{"formula": "Sc2AlN3", "sg": "Immm", "case": "(001) surface, 4.6 Å film", "xc": "LAK", "theoretical energy gap [eV]": 0.00}
{"formula": "Si4C", "sg": "R3m", "case": "(11-20) surface, 5.2 Å film", "xc": "PBEsol", "surface formation energy [J/m2]": 1.02}
{"formula": "rhombohedral MoAsI", "sg": "R3m", "xc": "PBE+D3(BJ)", "V/N [Å3/atom]": 21.2}
{"formula": "cubic tantalum", "sg": "Im-3m", "experiment": "volume 18.01 Å³/atom (diffraction)", "xc": "LDA", "V/N [Å3/atom]": 17.1}
{"formula": "hexagonal HfMoN2", "sg": "P-6m2", "case": "neutral hafnium vacancy (V(Hf)), supercell size: 32 atoms", "xc": "PBE", "D(E) averaged from about 0.4 eV below to about 0.4 eV above E_F [states/eV per atom]": 0.486}
{"formula": "rhombohedral yttrium orthoaluminate(11-20) surface", "sg": "R-3c", "case": "10.5 Å thick", "xc": "MACE-MPA-0 (machine-learned potential)", "surface formation energy [J/m2]": 1.18}
{"formula": "cubic Na6S2O8FCl", "sg": "Fm-3m", "case": "sodium-site strontium (Sr(Na)), 1/12 substitution", "xc": "PBE", "theoretical energy gap between occupied and unoccupied states [eV]": 0.000}
{"formula": "rutile tin dioxide(110) surface", "sg": "P42/mnm", "case": "6.8 Å thick", "experiment": "SnO2 (P42/mnm): electron affinity 4.45 eV", "xc": "RPBE", "electron affinity (EA) [eV]": 6.30}
{"formula": "GaAlAs2", "sg": "Cm", "case": "neutral As vacancy (site 6 of 6), 36-atom cell, from the pure elements", "xc": "r2SCAN", "formation energy E_f [eV]": 3.80}
{"formula": "TlGaSSe", "case": "neutral S-on-Se antisite in a sheet, 36-atom cell", "xc": "SCAN", "remark": "doubtful", "electron affinity (EA) [eV]": 4.81}
{"formula": "monoclinic HfSSe", "sg": "P21/m", "xc": "PBE+D3(BJ)", "direction-averaged hole mass m_h (harmonic mean) [mₑ]": 0.524}
{"formula": "rock-salt sodium chloride", "sg": "Fm-3m", "case": "neutral copper interstitial (Cu(i)), 32-site supercell, μ_Na at the Na-rich limit", "xc": "PBEsol", "remark": "doubtful: it includes the strain energy of another functional's geometry", "formation energy E_f [eV]": 3.85}